Benchmark for C6H20N4Si (P-1)

Volume
- calculated, r2SCAN+rVV10: 8.32 Å³/atom
- experiment: 8.82 Å³/atom (153 K, diffraction)